We ran PET-OMAD-S+D3(BJ) (machine-learned potential) on rutile hafnia [P42/mnm] (+3.6% uniaxial strain along [100]) and found that its average volume per atom is 12.3 Å^3/atom. Experiment gives unstrained HfO2 (P21/c) a volume of 11.53 Å³/atom (diffraction).
We ran rVV10 on Nb1 Se8 W3 [P-6m2] (+1% biaxial strain in the (0001) plane) and found that its average volume per atom is 22.1 Å^3/atom.
When titania-B is calculated with MACE-MPA-0 (machine-learned potential), the average volume per atom is 12.3 Å^3/atom. In experiments on TiO2 (P42/mnm), the volume is 10.41 Å³/atom (diffraction).
We ran DFT (PBEsol) on C1 N3 V4 [Pm-3m] (at 7.5 GPa) and found that its average volume per atom is 8.3 Å^3/atom.
When Pd1 Ru1 Si1 [P-62m] (+1% biaxial strain in the (0001) plane) is calculated with DFT (PBEsol), the average volume per atom is 13.8 Å^3/atom.
When Pb3Hg2S5 [C2/m] is calculated with r2SCAN meta-GGA, the average volume per atom is 24.4 Å^3/atom.
We ran r2SCAN meta-GGA on Ge7 Si5 [C2] and found that its average volume per atom is 21.6 Å^3/atom.
We ran DFT (PBEsol) on C2 Pb1 Sn1 [P-4m2] and found that its average volume per atom is 17.0 Å^3/atom.
We ran DFT-LDA on ZnSnO3 [C2/m] (-1.5% uniaxial strain along [001]) and found that its average volume per atom is 11.8 Å^3/atom.
When Cr1 P3 Si3 [P21] is calculated with DFT (PBE), the average volume per atom is 17.3 Å^3/atom.
When Ge3 V1 [Pm-3n] is calculated with PET-OMat-S (machine-learned potential), the average volume per atom is 16.4 Å^3/atom.
We ran DFT (PBEsol) on Mo1 O6 Ta3 [R3] (+1% uniaxial strain along [0001]) and found that its average volume per atom is 11.2 Å^3/atom.